| formula | space group | case | theory | result | lab value |
|---|---|---|---|---|---|
| Ga7PAs5Sb | Cm | - | HSE06 | calculated maximum gap around the Fermi energy 0.535 eV; calculated energy gap between occupied and unoccupied states 0.535 eV | - |
| Ag4BrI3 | P3m1 | - | PBEsol | calculated maximum gap around the Fermi energy 1.040 eV; calculated energy gap between occupied and unoccupied states 1.040 eV | - |
| LaP3O9 | C2221 | - | PBEsol+D3 | calculated maximum gap around the Fermi energy 4.754 eV; calculated energy gap between occupied and unoccupied states 4.754 eV | - |
| ordered Ge0.5Si0.5O2 | P21/c | - | PBE0@PBE | calculated maximum gap around the Fermi energy 5.734 eV; calculated energy gap between occupied and unoccupied states 5.734 eV | - |
| ordered Cd0.25Zn0.75O | P3m1 | neutral Zn-on-Cd antisite (site 2 of 2), simulation box of 48 atoms | HSE03 | calculated maximum gap around the Fermi energy 1.470 eV; calculated energy gap between occupied and unoccupied states 1.470 eV | Cd0.25Zn0.75O (alloy, P63mc): band gap 2.46 eV (film, near-band-edge luminescence) |
| AlB5N3P3 | Cm | - | HSE06@PBE | calculated maximum gap around the Fermi energy 1.209 eV; calculated energy gap between occupied and unoccupied states 1.209 eV | - |
| WMo2S3Se3 | Cm | - | optB88-vdW | calculated maximum gap around the Fermi energy 0.834 eV; calculated energy gap between occupied and unoccupied states 0.834 eV | - |
| CsTlClI | P4mm | Se at the Cl position, doped with 25% selenium | HSE06@PBE | calculated maximum gap around the Fermi energy 1.976 eV; calculated energy gap between occupied and unoccupied states 0.741 eV; net μ_spin per cell 1 μ_B; maximum site-projected spin moment 0.201 μ_B | - |
| ScInAl2O6 | R3 | neutral In-on-Al antisite (site 1 of 2), simulation box of 40 atoms | r2SCAN | calculated maximum gap around the Fermi energy 4.104 eV; calculated energy gap between occupied and unoccupied states 4.104 eV | - |
| ordered AlP0.75As0.25 | Pm | Ge at the Al position (site 5 of 8), doped with 6.25% germanium | LDA | calculated maximum gap around the Fermi energy 1.283 eV; calculated energy gap between occupied and unoccupied states 0.000 eV | - |
| ordered MgS0.5Se0.25Te0.25 | Cmmm | - | B3LYP | calculated maximum gap around the Fermi energy 2.247 eV; calculated energy gap between occupied and unoccupied states 2.247 eV | - |
| Na2SO4 | Cmcm | - | RPBE | calculated maximum gap around the Fermi energy 5.474 eV; calculated energy gap between occupied and unoccupied states 5.474 eV | - |
| ordered Ge0.25Si0.75O2 | C2 | - | PBEsol | calculated maximum gap around the Fermi energy 4.765 eV; calculated energy gap between occupied and unoccupied states 4.765 eV | - |
| Ge3Si3N8 | P-6 | - | MS2 | calculated maximum gap around the Fermi energy 3.592 eV; calculated energy gap between occupied and unoccupied states 3.592 eV | - |
| alpha-Zn3V2O8 | - | - | PBE+U | calculated maximum gap around the Fermi energy 2.896 eV; calculated energy gap between occupied and unoccupied states 2.896 eV | band gap 2.96 eV (powder, UV-vis absorption edge with integrating sphere) |
| MoF3 | R-3c | - | rev-vdW-DF2 | calculated maximum gap around the Fermi energy 1.490 eV; calculated energy gap between occupied and unoccupied states 1.490 eV | - |
| LiAsSe2 | C2/m | P substituting for As, 1 in 8 | HSE06@PBE | calculated maximum gap around the Fermi energy 0.790 eV; calculated energy gap between occupied and unoccupied states 0.790 eV | undoped LiAsSe2 (Cc): band gap 1.06 eV (powder) |
| AsI3 | - | nanosheet | r2SCAN | calculated maximum gap around the Fermi energy 2.481 eV; calculated energy gap between occupied and unoccupied states 2.481 eV | - |
| TiSi3O8 | Immm | - | PBE | calculated maximum gap around the Fermi energy 1.727 eV; calculated energy gap between occupied and unoccupied states 1.727 eV | - |
| ordered Hf0.25Zr0.75O2 | Amm2 | neutral vacancy on the O sublattice (site 4 of 6), simulation box of 24 atoms | HSE06@PBE | calculated maximum gap around the Fermi energy 3.741 eV; calculated energy gap between occupied and unoccupied states 2.013 eV | - |
| w-BN | P63mc | C substituting for N, 1 in 18 | r2SCAN | calculated maximum gap around the Fermi energy 5.211 eV; calculated energy gap between occupied and unoccupied states 0.000 eV | undoped BN (hexagonal, P63/mmc): band gap 6.4 eV (approximate) |
| Li2HfMoO6 | R3 | Nb substituting for Mo, 1 in 4 | r2SCAN | calculated maximum gap around the Fermi energy 2.838 eV; calculated energy gap between occupied and unoccupied states 0.000 eV | - |
| hexagonal La2O2S | - | neutral vacancy on the La sublattice, simulation box of 30 atoms | HSE03 | calculated maximum gap around the Fermi energy 3.507 eV; calculated energy gap between occupied and unoccupied states 0.000 eV; net μ_spin per cell 3 μ_B; maximum site-projected spin moment 0.302 μ_B | - |
| ordered CdS0.5Se0.5 | P3m1 | neutral vacancy on the S sublattice (site 3 of 3), simulation box of 36 atoms | SCAN | calculated maximum gap around the Fermi energy 1.251 eV; calculated energy gap between occupied and unoccupied states 1.251 eV | - |
| Ca3AsCl3 | Pm-3m | neutral Cl-on-As antisite, 28-atom cell | r2SCAN | calculated maximum gap around the Fermi energy 2.456 eV; calculated energy gap between occupied and unoccupied states 0.000 eV | - |
| Al2NP | R3m | neutral interstitial N, simulation box of 28 atoms | HSE06 | calculated maximum gap around the Fermi energy 0.691 eV; calculated energy gap between occupied and unoccupied states 0.000 eV | - |
| chalcopyrite AgGaSe2 | I-42d | Cd at the Ag position, doped with 25% cadmium | r2SCAN | calculated maximum gap around the Fermi energy 0.319 eV; calculated energy gap between occupied and unoccupied states 0.000 eV | undoped AgGaSe2 (I-42d): band gap 1.83 eV |
| VCoSi | I-4m2 | -1% biaxial strain in the (001) plane, indexed on the ordered cell | PBE | calculated maximum gap around the Fermi energy 0.455 eV; calculated energy gap between occupied and unoccupied states 0.455 eV | - |
| Cd6SSe5 | R3 | - | PBE0@PBE | calculated maximum gap around the Fermi energy 2.186 eV; calculated energy gap between occupied and unoccupied states 2.186 eV | - |
| LaYCl6 | P-6 | neutral Li interstitial, simulation box of 24 atoms | r2SCAN | calculated maximum gap around the Fermi energy 4.754 eV; calculated energy gap between occupied and unoccupied states 0.000 eV | - |
| ordered Si0.5Ge2.5N4 | Pm | neutral Cu interstitial, simulation box of 28 atoms | r2SCAN | calculated maximum gap around the Fermi energy 2.024 eV; calculated energy gap between occupied and unoccupied states 0.000 eV | - |
| ferruccite (NaBF4) | - | neutral vacancy on the F sublattice (site 2 of 2), simulation box of 36 atoms | HSE06@PBE | calculated maximum gap around the Fermi energy 6.046 eV; calculated energy gap between occupied and unoccupied states 3.234 eV; net μ_spin per cell 1 μ_B; maximum site-projected spin moment 0.136 μ_B | - |